Calculated properties

skutterudite LaRu₄P₁₂, (111)-plane biaxial strain: -0.8% by DFT-PBEsol -> volume 15.1 Å³/atom
Cd2SSe (P4/nmm), at 1.5 GPa by optB88-vdW (remark: doubtful) -> density of states within about 0.2 eV of the Fermi level 0.111 states/eV per atom
VSSe, 2D slab by DFT-PBE (remark: doubtful) -> work function 5.36 eV
monoclinic GeSi₂ (Cm) by DFT-PBEsol -> volume 20.8 Å³/atom
Li2MnN2 (P-3m1), -0.75% uniaxial strain along [1-100] by DFT-r2SCAN -> lattice constant a 2.984 Å, lattice constant c 5.318 Å, density 3.904 g/cm³, mean distance to the nearest neighbour 1.936 Å, shortest distance from Li to its first shell of neighbours 1.913 Å, longest distance from Li to its first shell of neighbours 1.918 Å
orthorhombic Co₂RuPtSi₈ (Pmm2) by DFT-PBE -> volume 14.2 Å³/atom
monoclinic Ir₂CoNi₅Si₈ (Pm), (001) in-plane biaxial strain of +4.5%, no out-of-plane cell relaxation by DFT-PBE -> density of states within about 0.4 eV of the Fermi level 0.363 states/eV per atom, energy relative to the unstrained cell 59.50 meV/atom, mean in-plane stress, positive in tension 14.86 GPa
Cu2HgO4 (I41/amd) by DFT (LDA) (remark: doubtful) -> formation energy -0.67 eV/atom
L12 Fe3Pt (Pm-3m) by MEAM (force field) -> volume 12.6 Å³/atom [measured: volume = 14.49 Å³/atom (diffraction)]
Cd2SeTe (P4/nmm), started as Pmn21 by rev-vdW-DF2 -> volume 25.7 Å³/atom
orthorhombic Ir₂NiCuAl₄ (Cmmm), ε_[010] = +1.2%, uniaxial by DFT-PBEsol -> lattice constant a 5.888 Å, lattice constant b 11.94 Å, lattice constant c 2.944 Å, density 9.858 g/cm³, mean distance to the nearest neighbour 2.535 Å, shortest distance from Al to its first shell of neighbours 2.509 Å
hexagonal CaSO₄ (P6₂22) by DFT (LDA) -> formation energy -2.64 eV/atom [measured: formation enthalpy = -1425.2 kJ/mol (α, 298 K, soluble form)]
PtNi3Si4 (Pmc21), -1% uniaxial strain along [100] by DFT-PBE -> volume 13.0 Å³/atom
tetragonal SnO₂ (P4₂/nmc) by DFT-HSE06 -> calculated band gap 2.10 eV [measured: SnO2 (phase not stated): band gap = 3.5 eV (before swift heavy ion irradiation)]
rutile TiO₂ (P4₂/mnm) by DFT-PBE -> volume 10.7 Å³/atom [measured: volume = 10.40 Å³/atom (diffraction)]
monoclinic Ga₅ScN₆ (Cm) by PET-OMat-S (machine-learned potential) -> volume 12.2 Å³/atom